DFT results

Within HSE, hexagonal MoSSe [P-6m2] is found to have a calculated E_g^dir of 1.344 eV.
BiSb3Se4Te2 [Pm] (+1.5% biaxial strain in the (001) plane) was studied in PBE+D3(BJ), where its calculated E_g^dir equals 0.218 eV.
cubic K2SeBr6 [Fm-3m] (+1% uniaxial strain along [110]) was studied in DFT-LDA, where its calculated E_g^dir equals 1.834 eV.
Within HSE, cubic perovskite CsCaF3 is found to have a calculated E_g^dir of 9.321 eV.
Within GGA-PBE, rhombohedral Zn2SnGeO6 [R3] (-1.5% biaxial strain in the (0001) plane) is found to have a calculated E_g^dir of 1.280 eV.
In the lab, unstrained MgWO4 (wolframite, P2/c) shows a band gap of 4.06 eV (direct, optical absorption). huanzalaite (MgWO4) (-1% biaxial strain in the (010) plane) was studied in mBJ, where its calculated E_g^dir equals 4.255 eV.
hexagonal Cs5LiSe3 [P-62m] (at 2 GPa) was studied in GGA-PBE, where its calculated E_g^dir equals 1.454 eV.
Within PBE+D3(BJ), trigonal In3GaTe2Se2 [P3m1] is found to have a calculated E_g^dir of 0.176 eV.
In the lab, WMoSe2S2 (alloy, P63/mmc) shows an optical gap of 1.74 eV (nanostructure, UV-Vis absorbance). Within HSE, WMoSe2S2 [P-6m2] is found to have a calculated E_g^dir of 1.078 eV.
rhombohedral Ga2AlInO6 [R3] (-1% biaxial strain in the (0001) plane) was studied in DFT-LDA, where its calculated E_g^dir equals 2.483 eV.
Within SCAN, orthorhombic Ba2Nb2O7 [Cmc21] (on the lattice of Sr2Nb2O7) is found to have a calculated E_g^dir of 2.800 eV.
Within vdW-DF2, monoclinic SnGeO4 [P21/c] (+0.5% biaxial strain in the (001) plane) (remark: doubtful: the gap is so narrow that the bands may be crossed or inverted) is found to have a calculated E_g^dir of 0.485 eV.
Experiment gives unstrained La3TaO7 (orthorhombic weberite, Cmcm) a band gap of 4.6 eV. orthorhombic La3TaO7 [Cmmm] (+1% biaxial strain in the (001) plane, other dimensions held) was studied in HSE06@PBE, where its calculated E_g^dir equals 5.492 eV.
Within PBE0@PBE, monoclinic NaHSeO4 [P21/c] (on the lattice of NaHSO4) is found to have a calculated E_g^dir of 6.777 eV.
In the lab, unstrained SiO2 (P42/mnm) shows an optical gap of 8.75 eV (single crystal, 290 K, optical absorption threshold). orthorhombic tridymite (SiO2) [C2221] (-0.75% uniaxial strain along [100]) was studied in HSE06@PBE, where its calculated E_g^dir equals 7.377 eV.
Within HSE06@PBE, orthorhombic SiCN2H5BrCl2 [Pmm2] (at 2 GPa) is found to have a calculated E_g^dir of 1.453 eV.
When unstrained AlSb (zincblende, F-43m) is measured, the smallest direct gap is 2.39 eV (0 K). Within HSE, AlSb (+1% uniaxial strain along [111], other dimensions held) is found to have a calculated E_g^dir of 2.220 eV.
As measured, unstrained MgTe (β, wurtzite, P63mc) has a band gap of 3.49 eV (direct). wurtzite MgTe [P63mc] (-1.5% biaxial strain in the (0001) plane) was studied in GW (G0W0 from PBE), where its calculated E_g^dir equals 3.717 eV.
Within HSE06+D3(BJ), HfZrSn2O8 [Pmmm] is found to have a calculated E_g^dir of 3.426 eV.
Measurements on TiO2 (I41/amd) find a smallest direct gap of 3.5 eV (anatase). Within PBE+U, anatase TiO2 [I41/amd] is found to have a calculated E_g^dir of 2.673 eV.
orthorhombic Ga2AlAsSb2 [Imm2] (-1% biaxial strain in the (001) plane) was studied in PBE0@PBE, where its calculated E_g^dir equals 1.534 eV.
tetragonal Sc2O2Se [I4/mmm] (at 9 GPa) was studied in HSEsol, where its calculated E_g^dir equals 3.208 eV.
In experiments on NaSbO3 (R-3), the band gap is 3.6 eV (ilmenite). Within SCAN, ilmenite NaSbO3 [R-3] is found to have a calculated E_g^dir of 3.248 eV.
Experimentally, Cu2HgSnSe4 (I-42m) has a band gap of 0.17 eV (tetragonal). stannite Cu2HgSnSe4 [I-42m] was studied in HSE, where its calculated E_g^dir equals 0.309 eV.